1. LaPdPb in P-62m: SevenNet-l3i5 (machine-learned potential) volume 25.4 Å³/atom
2. AuSbSn in R3: r²SCAN density of states within about 0.4 eV of the Fermi level 0.416 states/eV per atom
3. iridium diphosphide in P2₁/c, (010)-oriented surface, d_slab = 5.8 Å: rev-vdW-DF2 electron affinity 4.94 eV
4. HgPSbSn₃ in P2₁/m, (010)-oriented surface, d_slab = 4.0 Å: HSE06 calculated band gap 0.30 eV
5. Ti4Ni2P3 in Amm2, neutral Ti vacancy (site 3 of 3), 36-atom cell: r²SCAN mean outward shift of the defect site's first shell of neighbours -0.025 Å, largest shift of a host atom 0.084 Å
6. Ag₂SeSiTe₂ in Cmc2₁, (010)-oriented surface, d_slab = 11.1 Å: vdW-DF3-opt1 (remark: doubtful: it includes the strain energy of another functional's geometry) surface energy 0.30 J/m2
7. TlMnCl3 in Pnma, (010) surface, 3.8 Å film: HSE06 electron affinity 2.37 eV
8. CoP₂SrV in I4̄m2, (100)-oriented surface, d_slab = 3.8 Å: PBEsol surface energy 1.48 J/m2
9. Ba₅GaMg₄ in P4/mmm: PBEsol shear modulus (Hill average) 11.68 GPa, Young's modulus (Hill average) 29.17 GPa, elastic constant C11 26.27 GPa, elastic constant C12 14.82 GPa, elastic constant C13 16.49 GPa, elastic constant C33 26.30 GPa
10. zircon-type scandium orthovanadate, palladium replacing vanadium, substitution level 1/8: r²SCAN lattice constant a 6.784 Å, lattice constant c 6.169 Å, mean distance from the doped site to its 4 nearest neighbours 1.861 Å, change in volume per atom 0.955 %
11. CuMgP₂Y in P3m1, (112̄0)-oriented surface, d_slab = 16.0 Å: rMS-RPBEl electron affinity 2.98 eV
12. Al₂Ca₃Ga₄ in C2/m, neutral oxygen interstitial, 27-atom cell, μi = μi(pure element): HSE06 (remark: doubtful: it includes the strain energy of another functional's geometry) formation energy -4.16 eV
13. Al₂CoCu₃Hf₂ in P3m1, neutral hafnium-site vacancy (8-fold site), 32-atom cell, μi = μi(pure element): HSE06 (remark: doubtful: it includes the strain energy of another functional's geometry) formation energy 3.60 eV
14. aluminum trichloride in R3̄: rev-vdW-DF2 volume 22.3 Å³/atom [experimental value: AlCl3 (C2/m): volume 22.09 Å³/atom (diffraction)]
15. AsAuSn in P3m1, (112̄0)-oriented surface, d_slab = 7.8 Å: HSE06 (remark: doubtful: it includes the strain energy of another functional's geometry) surface energy 0.55 J/m2
16. In₆LaY₂ in P6/mmm, neutral interstitial yttrium, 27 atoms per supercell: r2SCAN+SOC density of states within about 0.4 eV of the Fermi level 0.496 states/eV per atom
17. MgSe₂Te₂Zn₃ in P3m1, antimony replacing zinc (next to 1 Se and 3 Te), substitution level 1/12: PBEsol (remark: doubtful) net spin moment of the cell 0.333 μB, largest spin moment on one atom 0.082 μB
18. CdMgS₄Zn₂ in I4̄2m, chlorine replacing sulfur, substitution level 1/20: LDA (remark: doubtful: it includes the strain energy of another functional's geometry) substitution energy 1.19 eV
19. Co₄Ge₂HfSi₂Ta₂ in Immm: r²SCAN density 10.98 g/cm³, mean distance to the nearest neighbour 2.409 Å, lattice constant a 3.706 Å, lattice constant b 6.426 Å, lattice constant c 12.42 Å, mean distance from Ta to its 6 nearest neighbours 2.697 Å
20. As₂La₂Rh in P6₃/mmc: PET-MAD-S 1.6 (machine-learned potential) shear modulus (Hill average) 23.53 GPa, Young's modulus (Hill average) 64.10 GPa, elastic constant C11 106.0 GPa, elastic constant C12 74.67 GPa, elastic constant C13 63.34 GPa, elastic constant C33 90.47 GPa
21. K₂MgSSe₃Zr in Pm: PBEsol bulk modulus 43 GPa
22. Cd₅S₄Se in I4̄, (100)-oriented surface, d_slab = 18.6 Å: SOGGA electron affinity 5.01 eV
23. Nb₄Pt in Fmmm, neutral niobium-on-platinum antisite defect, supercell size: 35 atoms, chemical potential limit: Nb-rich: r2SCAN+SOC (remark: doubtful: it includes the strain energy of another functional's geometry) formation energy -0.18 eV
24. As₂Ga₂InSb in Cm: r2SCAN+D4 electron effective mass 0.03 m_e